Calculated properties

[PBE] TiNbSi4 (P21/m), (010) slab, 5.4 Å film: work function = 4.65 eV
[PBE] TiSiC2 (P3m1), Zr_Ti (site 1 of 2), 1 in 8: a-axis length = 3.227 Å, unit cell dimension c = 10.67 Å, mean distance between the dopant and its 4 nearest neighbours = 2.132 Å, ΔV_atom/V_atom = 1.637 %
[r2SCAN] TiTa3C4 (Pmmm), Hf_Ta (site 2 of 2), 1 in 12: DOS within ~0.4 eV of EF = 0.281 states/eV per atom
[LDA] TaMo3S5Te3 (Pm), Ta_Te^0 (site 1 of 3), 24-atom cell (remark: doubtful: the average over energy may be far from the value at the Fermi level itself, and can even change the other way): DOS within ~0.4 eV of EF = 0.334 states/eV per atom
[PET-OMat-S (machine-learned potential)] Hf5CN4 (I4/m), v_Hf^0 (next to 2 C and 4 N), 30-atom cell, from the pure elements: E_f = 3.24 eV
[r2SCAN] Y2Tl5In (I4/mmm), v_In^0, 32-atom cell: DOS within ~0.4 eV of EF = 0.482 states/eV per atom
[PBE+D3(BJ)] Al2Cu (Pmmm): DOS within ~0.2 eV of EF = 0.300 states/eV per atom
[PBE] ordered Sc0.75In0.25N (C2/m), v_Sc^0 (site 1 of 4), 32-atom cell: mean outward displacement of first-shell atoms from the defect site = 0.164 Å, maximum atomic displacement in the host lattice = 0.193 Å
[HSEsol] InGa2N3 (P63mc), Pb_In, 1 in 6: calculated largest eigenvalue gap in the neighborhood of the Fermi level = 0.825 eV, calculated gap between the highest occupied and lowest unoccupied levels = 0.000 eV
[PBE] ordered Zr0.25Ti0.75O2 (C222): volume = 12.4 Å3/atom
[LDA] Si4CGe3 (R3m), P_Si (next to 1 C), 1 in 16: DOS within ~0.4 eV of EF = 0.123 states/eV per atom
[WC] VP2O7 (P21): calculated band gap Eg = 0.00 eV
[PBEsol] ScInAl2O6 (R3), Pb_Al (site 1 of 2), 1 in 8: a-axis length = 5.187 Å, unit cell dimension c = 13.65 Å, mean distance between the dopant and its 6 nearest neighbours = 2.264 Å, ΔV_atom/V_atom = 6.132 %
[PBEsol] NaTlSb2Te4 (P-1), v_Sb^0, 32-atom cell, from the pure elements (remark: doubtful): E_f = 1.99 eV
[r2SCAN+rVV10] Heusler MnCo2Sb, (110) slab, 4.2 Å film: magnetization M = 1.74 μ_B/atom
[PBE] Ta3NbAs4P4 (Cm): volume = 17.3 Å3/atom
[LDA] ordered MoS0.25Se1.75 (Cm), v_Mo^0 (site 3 of 4), 24-atom cell, from the pure elements (remark: doubtful: it includes the strain energy of another functional's geometry): E_f = 5.24 eV
[r2SCAN] TaW3Si8 (P4/mmm), neutral O interstitial, 24-atom cell: DOS within ~0.4 eV of EF = 0.177 states/eV per atom
[PET-OMat-S+D3(BJ) (machine-learned potential)] ZrTiSn2S8 (P3m1): formation energy = -1.02 eV atom⁻¹
[BLYP] GeTe, sheet: E_vac − E_CBM = 3.04 eV
[HSE06] YVO4 (I41/amd), (110) surface, 7.5 Å film: ionization potential (IP) = 8.54 eV
[HSE03] α-germanium selenide, two-dimensional structure, 3 layers: ionization potential (IP) = 4.75 eV [lab value: GeSe (orthorhombic (GeS-type, Pnma)): ionisation energy 5.47 eV (photoemission)]
[PBEsol] calcium diantimonide (P21/m), Pb_Sb (6-fold site), 1 in 16: substitutional energy = 0.34 eV
[PBE] Ti2GaAs3 (P-6m2): a-axis length = 3.612 Å, unit cell dimension c = 10.40 Å, density ρ = 5.515 g/cm3, average nearest-neighbor distance ⟨dNN⟩ = 2.645 Å, closest atom–atom distance = 2.571 Å